Calculated properties

* ordered In₀.₁₂₅Ga₀.₈₇₅Se₀.₇₅S₀.₂₅ (P3m1, #156): HSE06+D3(BJ) calculated band gap 1.81 eV
* MgYLa₂O (P4/mmm, #123): MS-PBEl calculated band gap 0.00 eV
* K3MgCdBiO6 (C2), on the lattice of K3MgCoBiO6: hybrid DFT (HSE06) calculated band gap 3.22 eV
* ordered LiTa₁.₅Nb₁.₅O₈ (C2, #5): hybrid DFT (HSE06) calculated band gap 4.60 eV
* InNbO4 (F-43m): hybrid DFT (HSE06) calculated band gap 6.02 eV
* ordered KGaS₁.₅Te₀.₅ (P3m1, #156), under an applied pressure of 1 GPa: HISS+SOC calculated band gap 0.00 eV
* LaYSe₃ (Pnma, #62): hybrid DFT (HSE06) calculated band gap 2.68 eV
* ruthenium monoboride (RuB) (P-6m2, #187), under biaxial strain of +3.6% in the (11-20) plane: rev-vdW-DF2 calculated band gap 0.00 eV
* ordered Ga₀.₄Al₀.₆N (I4/mmm, #139), shear strain of +1.2% between the [110] and [001] directions: hybrid DFT (HSE06) calculated band gap 3.38 eV [experiment: Ga0.4Al0.6N (alloy, wurtzite, P63mc): band gap 4.72 eV (film, 295 K, optical transmission)]
* LiInSe2 (I-42d), on the lattice of LiGaSe2: GW (G₀W₀@r2SCAN) calculated band gap 3.21 eV [experiment: unstrained LiInSe2 (Pna21): band gap 2.85 eV]
* HfGeO4 (Cmmm): evGW0@r2SCAN calculated band gap 3.90 eV
* Al5PSb4 (R3m), at 1.5 GPa: hybrid DFT (HSE06) calculated band gap 0.97 eV